First-principles data

| Crystal | Symmetry | Theory | Computed band gap [eV] | lab value |
|---|---|---|---|---|
| tetragonal Ti4CO | I-4m2 | r2SCAN meta-GGA | 0.0 | - |
| Ag3PS4 | Pmn21 | r2SCAN meta-GGA | 1.5 | band gap 2.43 eV (powder, diffuse reflectance) |